Calculated properties

compound & symmetry & case & functional & result & measured \\
\hline
GaAlPSb & R3m & neutral point defect Al(P), 28-atom supercell & PBEsol & N(E) within ~0.4 eV of EF 0.211 states/eV per atom & - \\
NaCl-type magnesium selenide & - & neutral point defect V(Mg), supercell size: 54 atoms, chemical potential limit: Se-rich & PET-OMat-S (machine-learned potential) & defect formation energy 0.54 eV & - \\
PdNiSi2 (010) & Pmn21 & t_film = 16.1 Å & PBEsol & E_vac − EF 4.84 eV & - \\
TiSi3C4 (11-20) & P3m1 & t_film = 4.7 Å & PET-OMAD-S (machine-learned potential) & surface energy γ 2.42 J m-2 & - \\
BaSrZr2O6 (100) & I-42m & t_film = 5.8 Å & PBEsol & electron affinity (EA) 1.38 eV & - \\
rock-salt hafnium monocarbide (001) & Fm-3m & t_film = 4.7 Å & LDA & calculated energy band gap 0.00 eV & - \\
zinc telluride (110) & - & t_film = 10.9 Å & WC & ionisation energy 5.21 eV & ionisation energy 5.76 eV ((110) face) \\
tetragonal silicon disulfide (110) & I-42d & t_film = 5.7 Å & PBE0@PBE & calculated min. direct gap 3.950 eV & - \\
K2NiF4 & I4/mmm & - & PBE & cell length a 4.065 Å; c 13.23 Å & a = 4.008, c = 13.064 Å (powder, 298 K, X-ray diffraction) \\
Nb4CN & P21/m & - & PET-OMAD-S (machine-learned potential) & GH 64.53 GPa; E_VRH 175.1 GPa; Poisson's ratio (Hill) 0.357; aggregate compressional wave velocity VP 5.984 km/s; polycrystalline transverse sound velocity 2.823 km/s; θD from the mean sound velocity 396.3 K & - \\
tetragonal rutile stannic oxide (101) & - & t_film = 10.8 Å & PBE+D3(BJ) & electron affinity (EA) 6.56 eV & SnO2 (P42/mnm): electron affinity 4.8 eV \\
GaAl2PAs2 & P3m1 & (11-20) surface, 5.9 Å film & PBEsol & electron affinity (EA) 5.11 eV & - \\